We ran GW (G₀W₀@r2SCAN) on enargite-type copper selenophosphate (+1% uniaxial strain along [100]) (remark: doubtful: the result may owe much to the strain of another method's geometry) and found that its calculated Eg^dir is 0.624 eV. In experiments on Cu3PSe4 (Pmn21), the optical gap is 1.4 eV (at room temperature, by diffuse reflectance, on a powder).

We ran DSH on p-chloranil (C6Cl4O2) (+1.5% biaxial strain in the (001) plane) and found that its calculated Eg^dir is 4.475 eV.

When rhombohedral PtN2O2 in R-3m (+2.4% uniaxial strain along [1-100]) is calculated with DD-PBE0, the calculated Eg^dir is 3.800 eV and the median photon energy of the optical transitions is 7.093 eV.

When orthorhombic CuBiTe3 in Cmc21 is calculated with HSE06, the calculated Eg^dir is 0.876 eV.

We ran HSE06 on CuBS2 in I-42d (+1.6% biaxial strain in the (100) plane) and found that its calculated Eg^dir is 2.885 eV, its strain energy Es is 3.921 meV atom⁻¹ and its avg. in-plane stress (+ = tension) is 2.888 GPa. Experimentally, unstrained CuBS2 (I-42d) has a band gap of 3.61 eV (powder, UV-Vis diffuse reflectance).

When rhombohedral MgCd3S2Se2 in R3m is calculated with PBEsol, the calculated Eg^dir is 0.848 eV.

When BaSrPb2Te4 in P2/m is calculated with RS-DDH, the calculated Eg^dir is 2.064 eV.

When vacancy-ordered double perovskite cesium tellurium bromide (+1.5% uniaxial strain along [001], other dimensions held) is calculated with r2SCAN0, the calculated Eg^dir is 3.825 eV.

We ran PBEsol on rhombohedral PbCd4S3Se2 in R3m and found that its calculated Eg^dir is 0.673 eV.

We ran r2SCAN on monoclinic CaSiP2O8 in C2/c and found that its calculated Eg^dir is 6.716 eV.

When cubic CSe2 (carbon diselenide) in Pa-3 (at 2 GPa) is calculated with evGW0@PBEsol, the calculated Eg^dir is 3.832 eV.

When Cd5ZnS3Se3 in P3m1 (-0.75% biaxial strain in the (10-10) plane) is calculated with AM05, the calculated Eg^dir is 0.844 eV.